- anatase-type SnO₂ (I4₁/amd): vdW-DF-cx volume 14.2 Å³/atom; vs experiment: SnO2 (P42/mnm): volume 11.91 Å³/atom (diffraction)
- CaAl₂Si₂ (P3̄m1): PBEsol volume 20.6 Å³/atom; vs experiment: volume 21.11 Å³/atom (diffraction)
- ordered In₀.₅Al₀.₅N (R3m), -3% biaxial strain parallel to (0001): PET-OMAD-S+D3(BJ) (machine-learned potential) volume 12.1 Å³/atom
- CSiGe2 (P-4m2): PET-OMAD-S (machine-learned potential) volume 16.3 Å³/atom
- NbRu₂ (I4/mmm): PBE volume 15.4 Å³/atom
- RuCuAl₂ (P4/mmm): PW91 volume 13.5 Å³/atom
- ZrWC (P3m1): PBEsol volume 14.1 Å³/atom
- wurtzite ZnO: PBE volume 12.5 Å³/atom; vs experiment: volume 11.90 Å³/atom (293 K, diffraction)
- Al₂GaP₂As (I4̄m2): PET-OMAD-S (machine-learned potential) volume 21.1 Å³/atom
- TiMoN (I4₁md): optB88-vdW volume 12.1 Å³/atom
- hexagonal diamond Si (P6₃/mmc), +3% biaxial strain parallel to (0001): PET-OMAD-S (machine-learned potential) volume 21.0 Å³/atom; vs experiment: unstrained Si (Fd-3m): volume 20.02 Å³/atom (diffraction)
- CaZn2Sb2 (P-3m1), -0.5% biaxial strain in the (0001) plane: r²SCAN+D4 volume 25.0 Å³/atom; vs experiment: unstrained CaZn2Sb2 (P-3m1): volume 25.50 Å³/atom (diffraction)